InBN2 [No. 115], +1.5% axial strain in the [110] direction | DFT-LDA (remark: without LO-TO splitting) | ω_max(Γ) 891 1/cm
KCrSe2 [R-3m] | SCAN | largest on-site spin moment 3.137 μ_B
luzonite-type In0.25Ga0.75As, biaxially strained by +2.4% in the (001) plane | PET-OMAD-S+D3(BJ) (machine-learned potential) | cell volume per atom 24 Å³ per atom
MoCrO3F2 [No. 11] | r2SCAN meta-GGA | largest on-site spin moment 3.660 μ_B
zinc germanium dinitride [No. 187], under 4 GPa | DFT-LDA | cell volume per atom 12 Å³ per atom [measured: ZnGeN2 (Pna21) at ambient pressure: volume 11.40 Å³/atom (diffraction)]
otavite (cadmium(II) carbonate) | r2SCAN meta-GGA | lowest zone-center optical phonon frequency (negative if imaginary) 89.82 1/cm | direction-averaged optical dielectric constant 3.129 | polarization-averaged long-wavelength refractive index 1.769 | birefringence Δn (n_e − n_o) -0.221 [measured: refractive index 1.605 (at 589 nm, along c, tabulated mineral optical data)]
AlBAs2 [No. 164] | DFT-LDA | cell volume per atom 18 Å³ per atom
MgCu3O4 [No. 156] | DFT-LDA | density of states within about 0.2 eV of the Fermi energy 0.895 states/eV per atom